First-principles data

PET-OMAD-S (machine-learned potential) gives Zr2HfN3 (P-3m1) a bulk elastic modulus of 250 GPa. PET-OMAD-S (machine-learned potential) gives CsCl-type HgLi (Pm-3m) a volume per atom of 17.2 Å^3/atom. Experimentally, it has a volume of 17.76 Å³/atom (diffraction). revPBE gives TiZrHf2S8 (P-42m) a volume per atom of 20.4 Å^3/atom. Stillinger-Weber (force field) predicts that Hg2Zn6S7Se (P3m1) (-2% biaxial strain in the (11-20) plane) has an energy difference ΔE with respect to the unstrained lattice of 7.206 meV per atom and an average in-plane stress (tensile positive) of -2.764 GPa. PBEsol gives fluorite-type In2Pt (at 4 GPa) a density of states within about 0.2 eV of the Fermi energy of 0.367 states/eV per atom and a mean magnitude of the group velocity on the Fermi surface of 11.68 10⁵ m/s. PBE+U predicts that Mn2Cr3FeO8 (R-3m) has a volume per atom of 11.4 Å^3/atom. PBEsol gives ZnSnMgO3 (P3m1) (remark: doubtful) a unit-cell parameter c of 17.07 angstrom. MACE-MPA-0 (machine-learned potential) gives SnZnMgO4 (Pmma) a modulus of rigidity (Hill average) of 54.45 GPa, a VRH Young's modulus of 144.0 GPa, a Voigt-Reuss-Hill Poisson ratio ν_VRH of 0.323, an isotropic aggregate VP of 6.222 km s⁻¹, a vt (polycrystal) of 3.184 km s⁻¹ and a θD from elastic constants of 463.5 K. RPBE predicts that AlB2-type ScB2 (P6/mmm) has a density of states within about 0.2 eV of the Fermi energy of 0.308 states/eV per atom and a mean magnitude of the group velocity on the Fermi surface of 5.943 10⁵ m/s. LDA gives Ta2LiAgO6 (Cmmm) a mh* (harmonic average over directions) of 0.872 m₀. r2SCAN gives K3Sb2Cl9 (P321) (+1.5% biaxial strain in the (0001) plane) a volume per atom of 32.9 Å^3/atom. PBEsol gives Zn3Mn (Pm-3m) (on the lattice of Ni3Mn) an average nearest-neighbor distance ⟨dNN⟩ of 2.478 angstrom and an average nearest-neighbor distance at the 12-coordinate Zn site of 2.478 angstrom.